Relaxed structures from a DFT study of Y on Ti's site in BaTiO3 (R3m)

They can include metastable forms and reference structures, such as a clean host or a free molecule. Learned potentials proposed many of the starting structures, and made any amorphous part.

A periodic cell (Ba12O36Ti11Y, net moment 1 μB), relaxed in DD-RSH-CAM:
60
Lattice="-5.6797 6.5584 -4.6628 2.8399 8.198 4.6628 5.6797 6.5584 -4.6628" pbc="T T T"
O 1.48 12.129 -7.143
O -2.847 9.752 -6.899
O 2.87 9.76 -6.872
O 1.436 17.26 -6.941
Y 0 13.098 -5.821
O -2.79 6.546 -4.568
O 2.831 6.496 -4.597
O 4.28 9.045 -4.602
Ba 2.885 11.463 -4.626
O 4.224 13.991 -4.55
O 1.4 18.843 -4.6
O -1.38 9.032 -4.514
O 1.4 9.002 -4.537
O 0.013 11.347 -4.465
O 1.525 13.993 -4.495
O 2.82 16.387 -4.543
Ti 5.673 9.775 -3.599
Ti 2.885 14.805 -3.581
Ti -2.681 5.07 -3.474
Ti 0.041 9.766 -3.543
O 4.089 5.638 -2.359
O 5.674 8.371 -2.374
O -1.422 5.764 -2.257
Ba 2.826 8.221 -2.345
Ba -2.798 8.257 -2.335
Ba 0.02 13.12 -2.298
Ba 5.641 13.116 -2.347
Ba 2.826 17.979 -2.309
O 1.331 5.777 -2.228
O -0.011 8.171 -2.201
O 1.455 10.652 -2.203
O 4.193 10.711 -2.244
O -2.884 13.093 -2.212
O 2.831 13.086 -2.206
O -1.39 15.578 -2.2
O 1.394 15.609 -2.207
O 4.288 15.608 -2.228
O -1.479 10.721 -2.133
Ti -2.942 11.484 -1.299
Ti 0.005 16.385 -1.274
Ti 5.698 16.411 -1.275
Ti 0.068 6.544 -1.188
Ti 2.849 11.511 -1.246
Ba 2.811 4.879 -0.013
Ba 0.02 9.846 0
Ba 5.643 9.876 -0.003
Ba 2.887 14.755 -0.011
O 1.386 2.512 0.064
O -0.026 4.957 0.052
O 1.405 7.394 0.089
O 2.816 9.782 0.137
O -1.386 12.307 0.087
O 1.362 12.303 0.086
O 4.252 12.278 0.091
O 4.135 7.423 0.175
Ti 2.787 8.217 1.1
Ti 5.736 13.141 1.051
Ba 2.869 11.479 2.313
O 1.385 9.016 2.436
Ba 2.843 8.229 4.622

A periodic cell (Ba12O36Ti11Y, charge +1), relaxed in r2SCAN with forces of up to 0.50 eV/Å left:
60
Lattice="-5.6797 6.5584 -4.6628 2.8399 8.198 4.6628 5.6797 6.5584 -4.6628" pbc="T T T"
Ba -0.003 9.838 -6.994
O 1.51 12.337 -7.041
O -2.834 9.802 -6.885
O 2.838 9.819 -6.931
Y -0.044 13.165 -5.764
Ba 0.016 6.565 -4.665
O 4.331 9.044 -4.678
O -2.792 6.536 -4.607
O 2.805 6.523 -4.622
O -4.217 8.972 -4.574
O -1.38 9.031 -4.557
O 1.423 9.021 -4.595
Ba 2.832 11.481 -4.631
O 4.263 13.963 -4.594
O 2.873 16.396 -4.573
O 0.015 11.397 -4.527
O 1.527 14.025 -4.516
Ba 0.044 16.465 -4.478
Ti 5.759 9.868 -3.775
Ti -2.934 4.995 -3.518
Ti -0.006 9.813 -3.529
Ti 2.915 14.794 -3.542
O 4.136 5.709 -2.393
O 1.343 5.732 -2.267
Ba 2.689 8.146 -2.338
Ba -2.776 8.237 -2.322
O -0.031 8.18 -2.258
O -4.162 10.688 -2.32
O 2.936 12.984 -2.262
Ba -0.014 13.127 -2.293
Ba 5.677 13.116 -2.295
O 4.286 15.597 -2.258
O -1.401 5.751 -2.249
O 5.34 8.698 -2.179
O 4.598 9.984 -2.167
O 1.525 10.625 -2.246
O -1.403 10.681 -2.244
O -2.852 13.118 -2.215
O -1.385 15.605 -2.206
O 1.449 15.587 -2.224
Ti -2.856 11.48 -1.262
Ti -0.031 6.555 -1.249
Ti 0.027 16.371 -1.227
Ti 5.658 16.435 -1.236
Ti 2.69 11.557 -1.026
Ba 2.841 4.934 -0.007
Ba -0.023 9.847 0.007
O 4.256 12.218 0.015
O 1.434 12.31 0.038
O -0.025 4.949 0.078
O 1.407 7.394 0.083
O 2.798 9.846 0.108
O -1.371 12.333 0.065
O 7.069 12.288 0.054
O 4.137 7.443 0.199
Ti 2.742 8.23 1.119
Ti 5.717 13.15 1.095
Ba 2.849 11.487 2.308
O 1.374 9.021 2.415
Ba 2.808 8.171 4.602
